Simulation summary

Within HSEsol, of the electrons alone, at long wavelengths, In4SnS4 (indium tin sulfide) (Pa-3) is found to have a birefringence of 0.000 and a refractive index of 2.691. MgGa6Al5Nb3O24 (Cm) was studied in r2SCAN, of the electrons alone, at long wavelengths, where its birefringence equals 0.409 and its refractive index equals 2.024. LiBiI4 (P2/m) was studied in r2SCAN, of the electrons alone, at long wavelengths, where its birefringence equals 0.356 and its refractive index equals 2.300. ZnGa2SnN4 (zinc gallium tin nitride) (Pc) was studied in r2SCANh, of the electrons alone, at long wavelengths, where its birefringence equals 0.046 and its refractive index equals 2.391. Bi3S4Cl (P21/m) was studied in r2SCAN, of the electrons alone, at long wavelengths, where its birefringence equals 0.745 and its refractive index equals 2.969. NaScTi2O6 (sodium scandium titanium oxide) (R3) was studied in PBE0, of the electrons alone, at long wavelengths, where its birefringence equals 0.175 and its refractive index equals 2.080. gadolinium hafnate (Gd2Hf2O7) (Fd-3m) was studied in HSE06, on the structure from r2SCAN, of the electrons alone, at long wavelengths, where its birefringence equals 0.000 and its refractive index equals 2.014. disodium disilicate (Na2Si2O5) (P2_1/c) was studied in r2SCAN, of the electrons alone, at long wavelengths, where its birefringence equals 0.009 and its refractive index equals 1.502. In the lab, it shows a refractive index of 1.51 (monoclinic, at 589 nm, middle principal value). dilithium tungstate (Li2WO4) (C2/m) was studied in r2SCANh, of the electrons alone, at long wavelengths, where its birefringence equals 0.329 and its refractive index equals 1.985. Experimentally, Li2WO4 (R-3) has a refractive index of 1.658 (powder, at 589 nm, in the basal plane, grain immersion). CuBe2BS4 (I-42m) was studied in r2SCAN, of the electrons alone, at long wavelengths, where its birefringence equals 0.045 and its refractive index equals 2.488. Within r2SCAN+U, of the electrons alone, at long wavelengths, Al2WO6 (aluminum tungsten oxide) (P4_2/mnm) is found to have a birefringence of 0.112 and a refractive index of 2.096. Within HSE06, of the electrons alone, at long wavelengths, AuBSe2 (Pna2_1) is found to have a birefringence of 0.332 and a refractive index of 2.915. Within r2SCAN+U, of the electrons alone, at long wavelengths, NaCu3Ti2O6 (C2/m) is found to have a birefringence of 0.060 and a refractive index of 2.423. Within r2SCAN, of the electrons alone, at long wavelengths, gallium orthovanadate (GaVO4) (P2/c) is found to have a birefringence of 0.050 and a refractive index of 1.824. Within HSEsol, of the electrons alone, at long wavelengths, MgTe (Fm-3m) is found to have a birefringence of 0.000 and a refractive index of 2.777. Zn8Si18O41(BO3)2 (P1) was studied in r2SCAN, of the electrons alone, at long wavelengths, where its birefringence equals 0.029 and its refractive index equals 1.571.